Calculated properties

crystal & space group & system & functional & remark & result & observed \\
\hline
Au3Mg2W & P4/mmm & - & HSE06 hybrid DFT & - & density of states within about 0.2 eV of the Fermi level 0.343 states/eV per atom & - \\
AgInSn8 & C222 & on the lattice of AgAuSn8 & DFT (PBEsol) & - & density of states within about 0.2 eV of the Fermi level 0.483 states/eV per atom & - \\
aluminum (Al) & - & -3.6% uniaxial strain along [111], other dimensions held & DFT (PBEsol) & - & density of states within about 0.2 eV of the Fermi level 0.373 states/eV per atom; mean Fermi velocity 14.82 10⁵ m/s; Drude plasma energy (mean over directions) 12.41 eV; Drude plasma energy (in the basal plane) 12.60 eV; Drude plasma energy (along c) 12.02 eV; resistivity times mean free path, ρλ (mean over directions) 5.033 10⁻¹⁶ Ω m² & unstrained Al (Fm-3m): plasma energy = 15.2 eV (from fit of measured dielectric function to free-electron model, optical), product of resistivity and mean free path = 7.6 10⁻¹⁶ Ω m² (single crystal, by Fuchs' model, residual resistivity against thickness); unstrained Al (fcc, Fm-3m): plasma energy = 14.75 eV (optical) \\
antiperovskite InMn3N & - & - & HSE06 hybrid DFT & - & density of states within about 0.2 eV of the Fermi level 0.233 states/eV per atom; spin polarisation near the Fermi level 53.78 %; largest spin moment on one atom 4.111 μB & - \\
Ga4NSb3 & Pmm2 & - & r2SCAN+SOC & - & density of states within about 0.2 eV of the Fermi level 0.075 states/eV per atom & - \\
AsIPb2 & R-3m & - & r2SCAN meta-GGA & - & density of states within about 0.2 eV of the Fermi level 0.033 states/eV per atom & - \\
Cu3Au-type HfIr3 & - & - & optB88-vdW & - & density of states within about 0.2 eV of the Fermi level 0.742 states/eV per atom; mean Fermi velocity 4.804 10⁵ m/s & - \\
Cu2S4V & P-42m & +2.4% biaxial strain in the (001) plane & optB88-vdW & - & density of states within about 0.2 eV of the Fermi level 0.801 states/eV per atom; energy relative to the unstrained cell 7.068 meV/atom; mean in-plane stress, positive in tension 2.096 GPa & - \\
CN3NbW3 & P3m1 & - & WC & - & density of states within about 0.2 eV of the Fermi level 0.388 states/eV per atom & - \\
FeNb5 & P4/mmm & +0.8% biaxial strain in the (001) plane & TASK & - & density of states within about 0.2 eV of the Fermi level 0.961 states/eV per atom; spin polarisation near the Fermi level 10.19 %; largest spin moment on one atom 2.622 μB & - \\
ZrGaAl2 & I4/mmm & at 15 GPa & DFT (PBEsol) & - & density of states within about 0.2 eV of the Fermi level 0.296 states/eV per atom; mean Fermi velocity 6.710 10⁵ m/s & - \\
Ge2SSeTe2 & P3m1 & on the lattice of Hf2SSeTe2 & HSEsol & - & density of states within about 0.2 eV of the Fermi level 0.485 states/eV per atom & - \\
FeNi2Cu & P4/mmm & - & DFT-LDA & - & density of states within about 0.2 eV of the Fermi level 0.837 states/eV per atom; mean Fermi velocity 3.472 10⁵ m/s; spin polarisation near the Fermi level -41.60 %; largest spin moment on one atom 2.423 μB & - \\
NiPSe3 & C2/m & +3.6% biaxial strain in the (001) plane, other dimensions held & rVV10 & not the ground state & density of states within about 0.2 eV of the Fermi level 0.442 states/eV per atom; spin polarisation near the Fermi level 18.46 %; largest spin moment on one atom 1.115 μB; energy relative to the unstrained cell 23.35 meV/atom; mean in-plane stress, positive in tension 4.429 GPa & - \\
In3Sc2Os & P4/mmm & - & LDA (VWN) & - & density of states within about 0.2 eV of the Fermi level 0.527 states/eV per atom & - \\
Hf2PtSe6 & P-3m1 & on the lattice of Hf2PtS6 & optB88-vdW & - & density of states within about 0.2 eV of the Fermi level 0.139 states/eV per atom & - \\
Al2AuNb & P4/mmm & -2% biaxial strain in the (100) plane & HSE06 hybrid DFT & - & density of states within about 0.2 eV of the Fermi level 0.232 states/eV per atom; mean Fermi velocity 6.541 10⁵ m/s; energy relative to the unstrained cell 10.77 meV/atom; mean in-plane stress, positive in tension -5.521 GPa & - \\
Ag3Cu2PdSn2 & Amm2 & - & HISS & doubtful: differences from other cells or methods may come from unequal k-meshes, smearings or other settings & density of states within about 0.2 eV of the Fermi level 0.265 states/eV per atom & - \\
Ru2Si & P-62m & - & PBEsol+SOC & - & density of states within about 0.2 eV of the Fermi level 0.779 states/eV per atom & - \\
NbNi2Si2 & I4/mmm & - & HSE06 hybrid DFT & - & density of states within about 0.2 eV of the Fermi level 0.254 states/eV per atom & - \\
AgBiSr & P-6m2 & - & r2SCAN meta-GGA & - & density of states within about 0.2 eV of the Fermi level 0.157 states/eV per atom; mean Fermi velocity 3.879 10⁵ m/s & - \\
CdHg4La & P4/mmm & - & DFT (PBEsol) & - & density of states within about 0.2 eV of the Fermi level 0.572 states/eV per atom; shear modulus (Hill average) 7.99 GPa; Young's modulus (Hill average) 22.90 GPa; elastic constant C11 55.52 GPa; elastic constant C12 53.58 GPa; elastic constant C13 56.02 GPa & - \\
Ba2InZn & Fm-3m & - & DFT (PBEsol) & - & density of states within about 0.2 eV of the Fermi level 0.711 states/eV per atom; mean Fermi velocity 5.066 10⁵ m/s & - \\
HgP2 & P63/mmc & at 2 GPa & DFT-LDA & - & density of states within about 0.2 eV of the Fermi level 0.060 states/eV per atom & - \\